Calculated properties

Ca2CuO2Br2 (I4/mmm), sheet, 3 layers
functional: r2SCAN+D3(BJ)
density of states within about 0.2 eV of the Fermi level: 0.117 states/eV per atom

LaRu2P2 (I4/mmm), (101) surface, 7.5 Å film
functional: MACE-MPA-0 (machine-learned potential)
surface energy: 1.3 J/m²

B19 TiPt (Pmma), (100) surface, 6.9 Å film
functional: WC
density of states within about 0.2 eV of the Fermi level: 1.219 states/eV per atom

Ga₄Al₃As₇ (#8), germanium incorporated on the aluminum sublattice (GeAl) (site 2 of 3), 1/6 substitution
functional: DFT-PBE
remark: doubtful
substitution energy: 1.5 eV

Au (#229), (111) surface plane, 17.8 Å thick layer
functional: DFT-PBEsol
work function: 5.1 eV
experimental value: Au (Fm-3m): work function = 5.3 eV (single crystal, (111) face)

orthorhombic SiS₂, arsenic incorporated on the sulfur sublattice (AsS), 1/24 substitution
functional: PBE+D3(BJ)
substitution energy: 2.3 eV

zinc-blende TaC, (110) surface plane, 6.8 Å thick layer
functional: revPBE
electron affinity: 3.9 eV

KPd₂O₃ (#166)
functional: DFT-PBE
formation energy: -0.8 eV per atom

HfSnSi₂O₈ (#1)
functional: MACE-MPA-0 (machine-learned potential)
formation energy: -2.7 eV per atom

ordered WS₀.₇₅Se₁.₂₅ (#156)
functional: PBE+D3(BJ)
lattice constant a: 3.232 Å
lattice constant c: 25.07 Å

TiTaW₂ (#35)
functional: PET-OMAD-S (machine-learned potential)
formation energy: 0.0 eV per atom

Rh (Fm-3m), (111) surface, 10.9 Å film
functional: PBEsol+SOC
density of states at the Fermi level: 1.575 states/eV per atom

BiSb₃Te₆ (#1)
functional: PBE0
computed widest gap near the Fermi level: 1.193 eV
computed gap between filled and empty levels: 1.193 eV
experimental value: BiSb3Te6 (alloy, R-3m): band gap = 0.17 eV (FTIR absorption edge)

CoCuSn₂ (#164)
functional: PET-OMat-S (machine-learned potential)
bulk modulus: 96 GPa

K₄PtPd (#166), (112̄0) surface plane, 10.7 Å thick layer
functional: HSE06@PBE
electron affinity: 2.0 eV

ordered Mg₀.₅Zn₀.₅O (#166), (101̄0) surface plane, 5.2 Å thick layer
functional: MACE-MPA-0+D3(BJ) (machine-learned potential)
surface energy: 2.0 J/m²